Relaxed structures from a DFT study of Ti on Al's site in Y3Al5O12 (Ia-3d)

They can include metastable forms and reference structures, such as a clean host or a free molecule. Learned potentials proposed many of the starting structures, and made any amorphous part.

A periodic cell (Al19O48TiY12, charge -2, net moment 1 μB), relaxed in DD-RSH-CAM with forces of up to 0.17 eV/Å left:
80
Lattice="6.0052 6.0052 -6.0052 6.0052 6.0052 6.0052 6.0052 -6.0052 -6.0052" pbc="T T T"
O 11.541 0.717 -10.044
Al 10.479 -0.006 -8.915
O 13.262 2.456 -8.58
O 9.32 1.197 -8.363
Al 12.009 3.015 -7.515
O 8.456 3.367 -7.219
O 7.794 -0.392 -6.592
O 6.725 -4.038 -6.475
O 11.426 1.789 -6.399
O 12.586 4.211 -6.356
Al 9.02 -1.505 -6.01
Al 6.01 -0.007 -5.996
Y 8.99 1.489 -6.012
Al 9.104 4.472 -6.011
Y 15.026 4.513 -6.016
O 6.638 1.769 -5.652
O 10.219 -0.35 -5.429
O 13.779 6.36 -5.375
O 7.974 5.534 -5.29
O 8.463 -2.572 -4.756
O 14.427 2.65 -4.801
O 9.655 3.311 -4.811
Y 6.105 -3.101 -4.52
Al 5.987 2.934 -4.496
Y 12.008 2.984 -4.513
O 6.372 -0.555 -4.205
O 12.369 0.631 -4.242
O 11.618 5.419 -4.219
O 8.656 1.206 -3.593
O 15.378 4.792 -3.556
O 9.437 7.256 -3.553
O 7.203 3.533 -3.386
O 13.22 8.42 -3.362
O 4.793 2.372 -3.333
Y 7.496 6.104 -3.104
Y 4.51 -0.007 -2.979
Al 7.518 0 -3
Y 10.521 -0.005 -2.992
Al 2.995 2.99 -2.993
Al 8.997 3.013 -3.012
Al 10.504 6.003 -2.993
Y 13.498 6.004 -3.02
O 13.208 3.651 -2.694
O 4.797 -2.429 -2.649
O 10.8 2.45 -2.639
O 2.621 1.196 -2.475
O 8.646 -1.213 -2.42
O 9.364 4.796 -2.431
O 6.4 0.585 -1.78
O 5.638 5.377 -1.755
O 11.659 6.579 -1.794
Y 5.998 3.027 -1.497
Al 12.008 3.096 -1.533
Y 12.008 9.015 -1.505
O 8.377 2.675 -1.214
O 3.577 3.359 -1.21
O 9.594 8.646 -1.216
O 10.046 0.378 -0.735
O 4.253 -0.368 -0.631
O 7.809 6.372 -0.561
O 11.383 4.252 -0.37
Ti 0.016 0.015 0.013
Al 5.999 0.011 0.003
Al 8.94 1.509 -0.022
Y 9.037 4.51 -0.01
Al 6.018 6.01 -0.01
Al 9.013 7.518 -0.003
Y 2.905 1.488 0.098
O 5.449 1.802 0.364
O 6.593 4.226 0.391
O 11.28 10.042 0.374
O 10.233 6.4 0.585
O 9.54 2.619 1.194
Al 6.006 3.006 1.51
O 8.679 4.793 2.37
O 4.792 3.591 2.635
Al 7.515 5.986 2.933
Al 3.015 3.014 3.012
Al 9.02 2.995 2.987
O 6.386 5.269 4.039

A periodic cell (Al19O48TiY12, charge -3), relaxed in HSE06 with forces of up to 0.16 eV/Å left:
80
Lattice="6.0052 6.0052 -6.0052 6.0052 6.0052 6.0052 6.0052 -6.0052 -6.0052" pbc="T T T"
O 11.534 0.679 -10.081
Al 10.477 -0.02 -8.917
O 13.252 2.41 -8.59
O 9.331 1.2 -8.359
Al 12.008 3.012 -7.521
O 8.466 3.369 -7.227
O 7.788 -0.401 -6.61
O 6.727 -4.056 -6.502
O 11.41 1.782 -6.409
O 12.576 4.216 -6.372
Y 15.13 4.525 -6.091
Al 9.015 -1.513 -6.008
Al 6.006 0 -6.007
Y 8.986 1.487 -6.001
Al 9.091 4.47 -6.017
O 6.652 1.761 -5.644
O 10.22 -0.364 -5.436
O 13.781 6.365 -5.371
O 7.924 5.515 -5.301
O 8.418 -2.584 -4.764
O 14.424 2.652 -4.802
O 9.659 3.321 -4.808
Y 6.087 -3.127 -4.534
Al 6.019 2.905 -4.465
Y 12.02 2.983 -4.519
O 12.374 0.642 -4.25
O 6.367 -0.566 -4.218
O 11.613 5.406 -4.228
O 8.657 1.204 -3.592
O 9.429 7.246 -3.595
O 15.376 4.786 -3.54
O 7.224 3.542 -3.364
O 13.219 8.418 -3.354
O 4.808 2.344 -3.315
Y 7.493 6.091 -3.089
Al 3.004 -3.003 -3.004
Y 4.517 -0.008 -2.984
Al 7.514 0.001 -3.014
Al 3.004 3.004 -3.004
Al 9.01 3.003 -3.005
Al 10.505 6.005 -2.996
Y 13.5 6.014 -3.026
Y 10.526 -0.087 -2.918
O 4.801 -2.412 -2.654
O 13.212 3.661 -2.691
O 10.794 2.466 -2.644
O 2.644 1.221 -2.465
O 8.588 -1.241 -2.416
O 9.362 4.803 -2.416
O 6.405 0.598 -1.782
O 5.645 5.365 -1.759
O 11.651 6.574 -1.791
Y 6 3.023 -1.487
Al 12 3.099 -1.542
Y 11.93 9.135 -1.473
O 8.359 2.686 -1.201
O 3.596 3.355 -1.204
O 9.598 8.588 -1.246
O 10.091 0.494 -0.709
O 4.236 -0.36 -0.638
O 7.798 6.37 -0.57
O 11.366 4.244 -0.365
Al 6.007 0 -0.003
Al 8.925 1.538 0.009
Y 9.032 4.518 -0.006
Al 6.007 6.005 -0.001
Al 9.002 7.519 0.001
Y 2.89 1.482 0.08
O 5.444 1.789 0.363
O 6.608 4.224 0.401
O 11.289 10.057 0.496
O 10.23 6.407 0.6
O 9.554 2.637 1.218
Al 6.011 2.992 1.511
O 8.689 4.807 2.348
O 4.766 3.593 2.579
Al 7.544 6.027 2.907
Al 3.004 3.003 3.001
O 6.488 5.325 4.068
Ti 6.003 6.001 6
